DFT results

HSE06 hybrid DFT run on clinopyroxene NaGe2VO6 finished: calculated least direct gap = 3.35 eV, calculated band gap with spin-orbit coupling = 3.35 eV
HSE06 hybrid DFT run on Ag3FeV2O8 (space group C2/c) finished: calculated least direct gap = 2.88 eV
r2SCAN+rVV10 run on Mg2Ti3O8 (space group P63mc) finished: calculated least direct gap = 3.29 eV
HSE06 hybrid DFT run on Ni2V4O9 (space group Cc) finished: calculated least direct gap = 1.99 eV, density = 5.23 g/cm³, energy above competing phases = 26 meV/atom
HSE06 hybrid DFT run on RbTiTaO5 (space group Pnma) finished: calculated least direct gap = 4.93 eV, density = 5.55 g/cm³, energy above competing phases = -15 meV/atom
HSE06 hybrid DFT run on SrSCl (space group Immm) finished: calculated least direct gap = 3.40 eV
HSE06 hybrid DFT run on Zn2SnSiP4 (space group I-4) finished: calculated least direct gap = 2.17 eV
HSE06 hybrid DFT run on K4Bi2O5 (space group P-1) finished: calculated least direct gap = 3.79 eV
HSE06 hybrid DFT run on SmSc(BO3)2 (space group R-3) (remark: 4f levels left out) finished: calculated least direct gap = 6.52 eV, calculated band gap with spin-orbit coupling = 6.52 eV
HSE06 hybrid DFT run on Cs2ZrCl4F2 (space group C2/m) finished: calculated least direct gap = 5.11 eV
HSE06 hybrid DFT run on Cs2Zr(BO3)2 (space group R-3m) finished: calculated least direct gap = 5.22 eV
HSE06 hybrid DFT run on kermesite (antimony oxysulfide) finished: calculated least direct gap = 1.96 eV
HSE06 hybrid DFT run on NdNbO4 (space group C2/c) (remark: 4f levels left out) finished: calculated least direct gap = 5.36 eV, calculated band gap with spin-orbit coupling = 5.28 eV
HSE06 hybrid DFT run on CaTi2SnO6 (space group Pmc21) finished: calculated least direct gap = 2.80 eV, density = 4.89 g/cm³, energy above competing phases = 88 meV/atom
HSE06 hybrid DFT run on Al2Mo3O12 (space group Pbcn) finished: calculated least direct gap = 5.48 eV, density = 3.39 g/cm³, energy above competing phases = -56 meV/atom
HSE06 hybrid DFT run on MgSnN2 (space group Pna21) finished: calculated least direct gap = 2.27 eV [experimental value: MgSnN2 (alloy, Fm-3m): band gap = 2.3 eV]